Simulation summary

With PBEsol, we obtain for Co3Pt4Cu5 (P3m1) (+1.5% uniaxial strain along [11-20], other dimensions held) a magnetization M of 0.47 μ_B/atom.
With r2SCAN, we obtain for tetragonal Pd3FePt4 (P4/mmm, tetragonal) (lattice fixed to that of Mn3FePt4) a compression modulus of 226 GPa.
With MACE-MPA-0 (machine-learned potential), we obtain for rhombohedral YNi4InAl2 (R-3m, rhombohedral) a compression modulus of 83 GPa.
With LDA, we obtain for C8H10N2O6 (P1) a theoretical energy gap of 2.59 eV.
With WC, we obtain for tetragonal LaAgSe (P4/nmm, tetragonal) a density of states within about 0.2 eV of the Fermi energy of 0.184 states/eV per atom.
With PBEsol, we obtain for tetragonal Sc5Co4In (P4/mmm, tetragonal) an E_f of -0.39 eV per atom.
With r2SCAN, we obtain for hexagonal AgNiS2 (P63/mmc, hexagonal) (+2.25% (0001) biaxial strain) a theoretical energy gap of 0.00 eV.
Calculations on monoclinic C10H4Br4N2 (Cc, monoclinic) with LDA yield a hole effective mass (harmonic mean over directions) of 5.325 m_e.
With HSE06, we obtain for CsRb2MnO4 (I-42m) (at 1 GPa) a volume per atom of 21.2 Å^3/atom.
With LDA, we obtain for monoclinic K2Ga2As3 (P21/c, monoclinic) (ε_[100] = +1.5%, uniaxial) a hole effective mass (harmonic mean over directions) of 0.332 m_e.
Calculations on orthorhombic Na2CdSiSeS3 (Cmc21, orthorhombic) with PBEsol yield an E_f of -0.87 eV per atom.
Calculations on trigonal CoRhAs2 (P-3m1, trigonal) with HSE06 yield a volume per atom of 14.5 Å^3/atom.
With PBEsol, we obtain for trigonal ordered Cs0.5K2.5As (P3m1, trigonal) a C44 of 4.86 GPa, a ν (Hill average) of 0.316, a speed of sound (longitudinal, polycrystalline) of 2.854 km s⁻¹, an isotropic aggregate V_S of 1.482 km s⁻¹ and a Debye temperature from elastic constants of 146.6 K.
Calculations on monoclinic TiWPd2Si2 (P21/m, monoclinic) with PET-OMat-S (machine-learned potential) yield a volume per atom of 14.7 Å^3/atom.
With LAK, we obtain for tetragonal Ca2FeIr4Ge3 (P-4m2, tetragonal) a magnetization M of 0.39 μ_B/atom.
Calculations on Li2MgHgN2 (R3m) with HSE06 yield an electron effective mass m* of 0.10 m_e.
With optB88-vdW, we obtain for orthorhombic NbWMoCo5 (Amm2, orthorhombic) (remark: doubtful: it includes the strain energy of another functional's geometry) an E_f of -0.01 eV per atom.
With HISS, we obtain for orthorhombic ZrGa (Cmcm, orthorhombic) (lattice fixed to that of ZrSi) a theoretical energy gap of 0.00 eV.
Calculations on a two-dimensional (2D) nanosheet of ordered SnSe0.5Te0.5 (under an in-plane biaxial strain of +1%) with HSE06 yield an ionization potential of 4.62 eV.
Calculations on monoclinic ordered KTe0.75Se0.25 (Pm, monoclinic) with TASK yield a lowest photon energy hν with α ≥ 10 μm⁻¹ of 2.252 eV, an optical reflectance for 589 nm light of 23.10 %, a real refractive index (589 nm) of 2.850, an absorption index k at 589 nm of 0.043, a real refractive index (193 nm) of 2.067 and an absorption index k at 193 nm of 0.417.
With PBEsol, we obtain for γ-Cu3Sn a density of states within about 0.2 eV of the Fermi energy of 0.211 states/eV per atom and a Fermi-surface average of v_F of 12.40 10⁵ m/s.
Experimentally, unstrained Ta3O8 (Pmma) has a volume of 13.02 Å³/atom (diffraction). Calculations on orthorhombic Ta3O8 (Pmma, orthorhombic) (ε_[010] = +0.75%, uniaxial) with HSE06 yield a volume per atom of 13.5 Å^3/atom.
Calculations on rhombohedral Zr3MoC4 (R-3m, rhombohedral) with PET-MAD-S 1.6 (machine-learned potential) yield a compression modulus of 229 GPa.
With r2SCAN, we obtain for PbGe4SiN8 (I-4) (+0.8% uniaxial strain along [001]) a ΔE vs. the undeformed cell of 0.319 meV/atom and a uniaxial tensile stress (negative in compression) of 1.199 GPa.
With PET-OMat-S (machine-learned potential), we obtain for monoclinic Sn7Se6Te (C2/m, monoclinic) a compression modulus of 43 GPa.
Calculations on monoclinic C2H6N4Se2 (P21/c, monoclinic) (under an applied pressure of 4.5 GPa) with r2SCAN+D3(BJ) yield a lowest zone-center optical phonon frequency (negative if imaginary) of 64.75 1/cm.
In experiments on unstrained BaCd2P2 (P-3m1), a = 4.402 Å (powder, Guinier X-ray diffraction). With r2SCAN, we obtain for BaCd2P2 (P-3m1) (+1.5% biaxial strain in the (11-20) plane) an a-axis length of 4.467 Å, a lattice constant c of 7.715 Å, a D_calc of 5.346 g/cm3, a mean distance to the closest neighbouring atom of 2.795 Å, a shortest Cd–X distance (X in the first shell) of 2.672 Å and a first-shell Cd bond distance (max.) of 2.790 Å.
Calculations on monoclinic Mg3Al2P4 (C2/c, monoclinic) with r2SCAN0 yield a theoretical E_g^dir of 3.064 eV.
With PBEsol, we obtain for In2Ti2O7 (C2/m) (+2% biaxial strain in the (001) plane) a theoretical energy gap of 3.02 eV.
Experimentally, HfCoGa2 (I4mm) has a volume of 15.17 Å³/atom (diffraction). With SevenNet-0 (machine-learned potential), we obtain for orthorhombic HfCoGa2 (Cmcm, orthorhombic) a volume per atom of 15.3 Å^3/atom.
Calculations on orthorhombic MoCo (Pnma, orthorhombic) with LDA (remark: doubtful: it includes the strain energy of another functional's geometry) yield an E_f of 0.11 eV per atom.
Calculations on cubic bismuth monotelluride (Fm-3m, cubic) with WC (remark: doubtful) yield a density of states within about 0.2 eV of the Fermi energy of 0.803 states/eV per atom.